When a 2D sheet of α-GeSe (space group Pnma, orthorhombic) (thickness 1 layer) is calculated with LDA, the calculated smallest direct gap is 0.862 eV. As measured, GeSe (Pnma) has a smallest direct gap of 1.52 eV (nanostructure, 4 layers, diffuse reflectance).

When a (0 1 0) slab of SnGeO4 (space group P2_1/c, monoclinic) (7.0 Å thick film) is calculated with PBE0@PBE, the calculated smallest direct gap is 3.971 eV.

When B2AlN3 (space group I-4m2, tetragonal) is calculated with PBE+D3(BJ), the calculated smallest direct gap is 3.609 eV.

When MgCdZn2O4 (space group Amm2) is calculated with HSE, the calculated smallest direct gap is 2.282 eV.